Simulation summary

| Compound | Space group | Case | experiment | Theory | Remark | Result |
|---|---|---|---|---|---|---|
| antifluorite diberyllium carbide | - | at a pressure of 10 GPa | Be2C (Fm-3m) at ambient pressure: volume = 6.77 Å³/atom (diffraction) | DFT (r2SCAN) | - | average volume per atom 6.5 A^3/atom |
| VTaNbC3 | I4mm | - | - | DFT (PBE) | - | ΔEf -0.55 eV atom⁻¹ |
| Cd4SeTe3 | P-4m2 | - | - | DFT (PBEsol) | - | mass density 5.795 g/cm³; average distance from each atom to its closest neighbor 2.753 Å; lattice parameter a 4.530 Å; mean bond length between the Cd site and its 4 nearest neighbours 2.769 Å |
| monteponite (cadmium(II) oxide) | - | (111)-plane biaxial strain: -0.75% | unstrained CdO (Fm-3m): density = 8.15 g/cm³ (293 K, crystalline); unstrained CdO (cubic, Fm-3m): a = 4.695 Å | DFT (PBEsol) | - | lattice parameter a 4.680 Å; mass density 8.324 g/cm³; average distance from each atom to its closest neighbor 2.340 Å; distance from cadmium to the closest atom in its first coordination shell 2.340 Å; longest Cd bond length in the first coordination shell 2.340 Å; out-of-plane strain normal to (111) 0.820 % |
| griceite (lithium fluoride) | - | at a pressure of 4.5 GPa | LiF (Fm-3m) at ambient pressure: band gap = 13.6 eV (direct) | HSE06@PBE | - | calculated minimum direct energy gap 11.91 eV |
| Al2BSb3 | P3m1 | - | - | DFT (LDA) | - | average volume per atom 24.6 A^3/atom |
| ScGaAlN3 | P3m1 | - | - | DFT (PBEsol) | - | ΔEf -1.18 eV atom⁻¹ |
| InAlP2 | P3m1 | - | - | PET-OMAD-S (machine-learned potential) | without LO-TO splitting | maximum zone-center phonon frequency (no LO-TO splitting) 405 cm-1 |